Simulation summary

At the DFT-HSE06 level, a nanosheet of MgCdCl4 shows a calculated smallest direct gap of 5.823 eV.

At the HSE06@PBE level, lead zirconate (space group Amm2) shows a calculated smallest direct gap of 3.967 eV.

At the DFT-PBE level, Zn3Si2GeN6 (space group P31m) (+0.8% [11-20] uniaxial strain) (remark: doubtful: the gap is so narrow that the bands may be crossed or inverted) shows a calculated smallest direct gap of 0.018 eV.

According to DFT-PBE, Sn3SiO8 (space group C2/m) has a calculated smallest direct gap of 1.214 eV.

At the DFT-PBE level, magnesium germanium nitride (space group R3m) (remark: doubtful: the gap is so narrow that the bands may be crossed or inverted) shows a calculated smallest direct gap of 0.062 eV. As measured, MgGeN2 (Pna21) has a band gap of 4.28 eV (film, optical transmittance).

According to LAK, Ge7Se6Te (space group C2/m) has a calculated smallest direct gap of 0.604 eV.

At the PBE0 level, layered hexagonal scandium nitride shows a calculated smallest direct gap of 3.028 eV. Experimentally, ScN (rock-salt, Fm-3m) has a smallest direct gap of 2.1 eV.

At the PBE0 level, In4P3As (space group Amm2) shows a calculated smallest direct gap of 1.790 eV.

According to HSE06@PBE, sodium peroxide (space group Immm) ((010) biaxial strain, ε∥ = -3.6%, ε⊥ = 0) has a calculated smallest direct gap of 4.167 eV.

According to DFT-PBEsol, Al2InN3 (space group Immm) has a calculated smallest direct gap of 2.329 eV.

According to DFT (LDA), silicon carbide (space group P-6m2) has a calculated smallest direct gap of 1.806 eV. Measurements on SiC (3C, F-43m) find a smallest direct gap of 6.0 eV (298 K).

According to DFT-HSE06, SnGe7Si4 (space group P3m1) has a calculated smallest direct gap of 0.210 eV.

At the DFT-r2SCAN level, Zn5S2Se2Te (space group I-4m2) shows a calculated smallest direct gap of 1.671 eV.

At the HSE06@PBE level, Mg2AsBr (space group R-3m) (+1% biaxial strain in the (10-10) plane) shows a calculated smallest direct gap of 1.489 eV.

At the HSE06@PBE level, stishovite (SiO2) (space group P42/mnm) shows a calculated smallest direct gap of 7.845 eV. When SiO2 (P42/mnm) is measured, the optical gap is 8.75 eV (single crystal, 290 K, optical absorption threshold).

At the r²SCAN0 level, CaTe (space group P63/mmc) shows a calculated smallest direct gap of 4.071 eV.

At the DFT-PBEsol level, Rb2Au2Ti2PN3 (space group Fmm2) shows a calculated smallest direct gap of 0.870 eV.

According to HSE06@PBE, boron thiophosphate (space group I222) has a calculated smallest direct gap of 3.233 eV. In the lab, BPS4 (alloy, Ibam) shows a band gap of 3.3 eV (UV-vis-NIR spectroscopy).

According to PBEsol+D3(BJ), Al7PAs5Sb (space group Cm) (in the Ga7PAs5Sb lattice) has a calculated smallest direct gap of 0.719 eV.

At the HSE06@PBE level, Sr2HfZrO6 (space group P4/mmm) (under 6 GPa pressure) shows a calculated smallest direct gap of 5.522 eV.

At the GW (G0W0 from PBEsol) level, AgScO2 (space group I4_1/amd) shows a calculated smallest direct gap of 2.962 eV.

At the HSEsol level, a nanosheet of MoSeTe (remark: doubtful: the step to a band edge, which was taken from another method's bands, may not hold here) shows a calculated smallest direct gap of 0.554 eV.

At the GW (G0W0 from PBEsol) level, InAl3N4 (space group P3m1) shows a calculated smallest direct gap of 2.410 eV.

At the TASK level, SnCdSe2 (space group P3m1) (in the PbCdSe2 lattice) shows a calculated smallest direct gap of 2.238 eV.

According to TPSS, PbS2O5 (space group P2_1/c) (+2% equibiaxial strain in (001)) has a calculated smallest direct gap of 3.903 eV.

According to HSE06@PBE, SnSi3CGe3 (space group Cm) (+1% uniaxial strain along [100]) (remark: doubtful: the step to a band edge, which was taken from another method's bands, may not hold here) has a calculated smallest direct gap of 0.520 eV.

According to DFT-PBEsol, B2 cesium bromide has a calculated smallest direct gap of 4.584 eV. Experiment gives it a band gap of 7.3 eV (CsCl type, mostly low-temperature values).

According to DFT (LDA), bismuth triiodide (space group P-31m) has a calculated smallest direct gap of 2.078 eV. Measurements on BiI3 (R-3) find a smallest direct gap of 1.96 eV (single crystal, spectroscopic ellipsometry).

According to LAK, GeSi5N8 (space group Pm) (+1% [010] uniaxial strain) has a calculated smallest direct gap of 5.136 eV.

At the DFT-HSE06 level, TiWO5 (space group Pmc2_1) shows a calculated smallest direct gap of 3.744 eV.

According to HSE03, a nanosheet of tungsten diselenide has a calculated smallest direct gap of 2.011 eV.

According to PBE0, hafnium titanate (space group I4_1/amd) has a calculated smallest direct gap of 5.978 eV.